Simulation summary

Formula, Symmetry, Case, Functional, Remark, Result, experiment
fluorite cerium(IV) oxide, -, +1% [111] uniaxial strain, LAK, -, "energy relative to the unstrained cell 0.393 meV/atom; uniaxial stress, positive in tension 1.304 GPa", -
YAlN2, P3m1, -1% biaxial strain in the (0001) plane, GW (G0W0 from PBEsol), -, computed smallest direct gap 3.633 eV, -
copper, -, -, SevenNet-l3i5 (machine-learned potential), -, volume 11.8 Å³/atom, volume 11.81 Å³/atom (diffraction)
ZnSiN2, P3m1, -1% biaxial strain in the (10-10) plane, PBEsol, -, Poisson's ratio (Hill average) 0.295; longitudinal speed of sound in a polycrystal 8.138 km/s; transverse speed of sound in a polycrystal 4.387 km/s; elastic Debye temperature 670.3 K, -
MgZn2Se3, #119, -, LDA, -, mean electron mass 0.12 m_e, -
TaWMoIr, F-43m, -, vdW-DF-cx, -, density of states within about 0.2 eV of the Fermi level 1.036 states/eV per atom; mean Fermi velocity 3.611 10⁵ m/s, -
Si4Ge3C, #215, -, PBEsol, -, bulk modulus 99 GPa, -
TiTaGe2, #99, keeping the TiMoGe2 lattice, PBEsol, -, phonon-limited resistivity at 300 K 12.9 μΩ cm, -
zinc(II) oxide, #216, "under biaxial strain of -3% in the (111) plane, other dimensions fixed", Tersoff (force field), -, "energy relative to the unstrained cell 23.14 meV/atom; mean in-plane stress, positive in tension -11.14 GPa", -
LiIr, P-6m2, -, PBEsol, doubtful, mean Fermi velocity 4.892 10⁵ m/s, -
MoZr3N4, #187, -, PET-OMAD-S (machine-learned potential), -, energy of formation -1.52 eV/atom, -
ordered Hf0.5Ti0.5C, #123, -, PBEsol, -, lowest optical phonon at the zone centre (negative if imaginary) 227.3 cm⁻¹; resistivity from phonons at 300 K (in the basal plane) 17.77 μΩ cm; resistivity from phonons at 300 K (along c) 16.98 μΩ cm; electron-phonon coupling constant λ 0.229; electrons' mean free path at 300 K 16.43 nm, -
A15 V3Sn, #223, -, PET-OMAD-S (machine-learned potential), without LO-TO splitting, top optical phonon 259 cm-1, -
beta-sodium azide, -, -, PET-OMat-S (machine-learned potential), -, bulk modulus 24 GPa, NaN3 (C2/m): bulk modulus 17.56 GPa (equation of state)
β-trilithium antimonide, -, -, GW (G0W0 from LDA), -, computed band gap 1.32 eV, band gap 1.25 eV (β)
TaVN2, #187, -, r²SCAN, -, elastic constant C13 176.1 GPa; elastic constant C33 705.2 GPa; elastic constant C44 194.6 GPa; Drude plasma energy (mean over directions) 2.733 eV; Drude plasma energy (in the basal plane) 2.589 eV; Drude plasma energy (along c) 3.000 eV, -
ScC2, #191, -, WC, -, volume 8.2 Å³/atom, -
hcp cadmium metal, -, -0.8% [0001] uniaxial strain, PBEsol, -, mean transverse strain 0.141 %, -
ordered Ga0.5Al0.5P0.5Sb0.5, #25, "under uniaxial strain of -3.6% in the [010] direction, other dimensions fixed", PBEsol, -, "energy relative to the unstrained cell 13.61 meV/atom; uniaxial stress, positive in tension -5.023 GPa", -
NaCl-type hafnium monocarbide, -, -, r²SCAN, -, bulk modulus 246 GPa, bulk modulus 241 GPa (298 K)
ε-ZrH2, I4/mmm, at 5 GPa, PBEsol, -, density of states within about 0.2 eV of the Fermi level 0.177 states/eV per atom; mean Fermi velocity 4.793 10⁵ m/s; elastic constant C11 276.0 GPa; elastic constant C12 110.3 GPa; elastic constant C13 130.9 GPa; elastic constant C33 174.9 GPa, -
ordered AlAs0.5Sb0.5, #115, -, PBEsol, -, volume 25.9 Å³/atom, -
In2AlPAs2, I-4m2, -, PET-OMAD-S (machine-learned potential), -, energy of formation -0.27 eV/atom, -
Ta3WC2, #156, -, r²SCAN, -, "elastic constant C33 534.7 GPa; elastic constant C44 137.9 GPa; Drude plasma energy (mean over directions) 4.684 eV; Drude plasma energy (in the basal plane) 4.495 eV; Drude plasma energy (along c) 5.043 eV; resistivity times mean free path, ρλ (mean over directions) 15.57 10⁻¹⁶ Ω m²", -